trigonal Li2BaSrN2 (space group P-3m1, No. 164) was studied in r²SCAN+rVV10 (remark: without LO-TO splitting), where its ω_max(Γ) equals 505 1/cm. rhombohedral Lu3In3SnTe7 (space group R3, No. 146) was studied in r²SCAN+rVV10 (remark: without LO-TO splitting), where its ω_max(Γ) equals 137 1/cm. tetragonal magnesium ditantalate (MgTa2O6) (space group P42/mnm, No. 136) was studied in r2SCAN (remark: without LO-TO splitting), where its ω_max(Γ) equals 891 1/cm. Within HSE06, CsSc(CO3)2 (space group R-3m) (remark: without LO-TO splitting) is found to have an ω_max(Γ) of 1457 1/cm. Within r²SCAN+rVV10, orthorhombic Na2PdAs2 (space group Cmcm, No. 63) (remark: without LO-TO splitting) is found to have an ω_max(Γ) of 293 1/cm. rhombohedral Pb2MgMoO6 (space group R3, No. 146) was studied in r2SCAN (remark: without LO-TO splitting), where its ω_max(Γ) equals 788 1/cm. Within r²SCAN+rVV10, orthorhombic TlBi(IO3)4 (space group P21212, No. 18) (remark: without LO-TO splitting) is found to have an ω_max(Γ) of 794 1/cm. hexagonal Tl3CuSn2S6 (space group P63, No. 173) was studied in r2SCAN (remark: without LO-TO splitting), where its ω_max(Γ) equals 310 1/cm. Within r2SCAN, monoclinic LuBi2S4Cl (space group C2/m, No. 12) (remark: without LO-TO splitting) is found to have an ω_max(Γ) of 307 1/cm. orthorhombic CaPtO3 (space group Cmcm, No. 63) was studied in r2SCAN (remark: without LO-TO splitting), where its ω_max(Γ) equals 671 1/cm. triclinic thallium(I) tricyanomethanide (TlC4N3) (space group P-1, No. 2) was studied in r2SCAN (remark: without LO-TO splitting), where its ω_max(Γ) equals 2274 1/cm. monoclinic rubidium ditungstate (Rb2W2O7) (space group P21/c, No. 14) was studied in r2SCAN (remark: without LO-TO splitting), where its ω_max(Γ) equals 913 1/cm. rhombohedral Hg(CNO)2 (space group R-3m, No. 166) was studied in r²SCAN+rVV10 (remark: without LO-TO splitting), where its ω_max(Γ) equals 2314 1/cm. rhombohedral YBiAl2O6 (space group R3, No. 146) was studied in HSE06 (remark: without LO-TO splitting), where its ω_max(Γ) equals 759 1/cm. Within r2SCAN, TlYS2 (space group R-3m) (remark: without LO-TO splitting) is found to have an ω_max(Γ) of 271 1/cm. orthorhombic Rb2AuICl6 (space group Cmmm, No. 65) was studied in r²SCAN+rVV10 (remark: without LO-TO splitting), where its ω_max(Γ) equals 361 1/cm. Within r2SCAN, orthorhombic InAlN2 (space group Pna21, No. 33) (remark: without LO-TO splitting) is found to have an ω_max(Γ) of 736 1/cm. Within r²SCAN+rVV10, triclinic HgC2N3 (space group P-1, No. 2) (remark: without LO-TO splitting) is found to have an ω_max(Γ) of 2284 1/cm. Within r2SCAN, monoclinic Ba3Lu4(PO4)6 (space group P21, No. 4) (remark: without LO-TO splitting) is found to have an ω_max(Γ) of 1174 1/cm. tetragonal KAgBr2 (space group P4/mmm, No. 123) was studied in r2SCAN (remark: without LO-TO splitting), where its ω_max(Γ) equals 191 1/cm. Within HSE06, magnesite (MgCO3) (space group R-3c) (remark: without LO-TO splitting) is found to have an ω_max(Γ) of 1497 1/cm. When it is measured, the highest zone-centre phonon is 1446 cm⁻¹ (single crystal, Raman). Within r2SCAN, monoclinic lithium metaantimonate (LiSbO3) (space group C2/m, No. 12) (remark: without LO-TO splitting) is found to have an ω_max(Γ) of 674 1/cm. NaBe2(BO3)F2 (space group R32) was studied in r2SCAN (remark: without LO-TO splitting), where its ω_max(Γ) equals 1321 1/cm. Within r²SCAN+rVV10, monoclinic NbO2(ClO2) (space group P21, No. 4) (remark: without LO-TO splitting) is found to have an ω_max(Γ) of 919 1/cm. tetragonal rubidium tribromide (RbBr3) (space group I4/mcm, No. 140) was studied in r2SCAN (remark: without LO-TO splitting), where its ω_max(Γ) equals 199 1/cm. Within r2SCAN, tetragonal K2HgO2 (space group I4/mmm, No. 139) (remark: without LO-TO splitting) is found to have an ω_max(Γ) of 621 1/cm. Within r²SCAN+rVV10, monoclinic vanadium antimonate (VSbO4) (space group Cc, No. 9) (remark: without LO-TO splitting) is found to have an ω_max(Γ) of 934 1/cm. orthorhombic lead carbodiimide (PbCN2) (space group Pnma, No. 62) was studied in r2SCAN (remark: without LO-TO splitting), where its ω_max(Γ) equals 2013 1/cm. tetragonal lithium fluoride (LiF) (space group P42/mnm, No. 136) was studied in r²SCAN+rVV10 (remark: without LO-TO splitting), where its ω_max(Γ) equals 623 1/cm. Experimentally, LiF (Fm-3m) has a highest zone-centre phonon of 305.2 cm⁻¹. orthorhombic CaPbCu2Te3 (space group Pnma, No. 62) was studied in r²SCAN+rVV10 (remark: without LO-TO splitting), where its ω_max(Γ) equals 213 1/cm. monoclinic tristrontium tungstate (Sr3WO6) (space group P21/c, No. 14) was studied in r2SCAN (remark: without LO-TO splitting), where its ω_max(Γ) equals 799 1/cm. LiBePdBr5 (space group P21/m) was studied in r²SCAN+rVV10 (remark: without LO-TO splitting), where its ω_max(Γ) equals 561 1/cm.